DFT results

When tetragonal magnesium orthotitanate is calculated with DD-r2SCANH, the computed largest energy gap near the Fermi level is 6.214 eV and the computed energy of the lowest unoccupied state relative to the highest occupied state is 6.214 eV.
We ran HSE06 on a neutral Cu interstitial in Rb2CuF5 [P4/mmm] (32-atom cell) (remark: doubtful) and found that its computed largest energy gap near the Fermi level is 2.622 eV.
When the neutral germanium vacancy (VGe) (site 5 of 8) in Ge8SSe3Te4 [No. 6] (32-atom cell) is calculated with rVV10, the computed largest energy gap near the Fermi level is 0.797 eV and the computed energy of the lowest unoccupied state relative to the highest occupied state is 0.000 eV.
When Ba substituting for La in LaInO3 [P63/mmc] (1 in 6) is calculated with DD-r2SCANH (remark: doubtful: the k-mesh, or the interpolation on it, may be too coarse), the computed largest energy gap near the Fermi level is 3.758 eV and the computed energy of the lowest unoccupied state relative to the highest occupied state is 0.000 eV.
We ran HSE06 on the neutral arsenic vacancy (VAs) in RuAsP [No. 10] (24-atom cell) and found that its computed largest energy gap near the Fermi level is 0.358 eV and its computed energy of the lowest unoccupied state relative to the highest occupied state is 0.000 eV. Experimentally, undoped RuAsP (phase not stated) has a band gap of 0.8 eV.
We ran OFR2 on neutral antisite arsenic on the phosphorus sublattice (AsP) (site 2 of 2) in Ga6P4SbAs [No. 21] (48-atom cell) and found that its computed largest energy gap near the Fermi level is 0.878 eV and its computed energy of the lowest unoccupied state relative to the highest occupied state is 0.878 eV.
When a substitutional mercury impurity at the zinc site (HgZn) (site 1 of 3) in 6H-zinc(II) sulfide [No. 186] (4.17% Hg) is calculated with HSE06, the computed largest energy gap near the Fermi level is 3.023 eV and the computed energy of the lowest unoccupied state relative to the highest occupied state is 3.023 eV. As measured, undoped ZnS (6H, P63mc) has a band gap of 3.84 eV.
We ran r²SCAN on N substituting for O (site 1 of 4) in MgZn3O4 [Pmc21] (12.5% N) (remark: doubtful) and found that its computed largest energy gap near the Fermi level is 0.355 eV. When Mg0.25Zn0.75O (alloy, wurtzite, P63mc) is measured, the band gap is 3.8 eV (film, 300 K, optical absorption).
We ran PBEsol on LiHfPtAl [F-43m] and found that its computed largest energy gap near the Fermi level is 1.416 eV and its computed energy of the lowest unoccupied state relative to the highest occupied state is 1.416 eV.
When the neutral hydrogen interstitial (H(i)) in TiMnO4 [No. 66] (36-atom cell) is calculated with PBEsol, the computed largest energy gap near the Fermi level is 0.598 eV and the computed energy of the lowest unoccupied state relative to the highest occupied state is 0.000 eV.
We ran evGW0@r2SCAN on a substitutional lead impurity at the nickel site (PbNi) in barium nickelate [No. 186] (1 in 6) and found that its computed largest energy gap near the Fermi level is 3.524 eV and its computed energy of the lowest unoccupied state relative to the highest occupied state is 3.524 eV.
We ran DD-r2SCANH on CaO2 [C2/c] and found that its computed largest energy gap near the Fermi level is 7.148 eV and its computed energy of the lowest unoccupied state relative to the highest occupied state is 7.148 eV.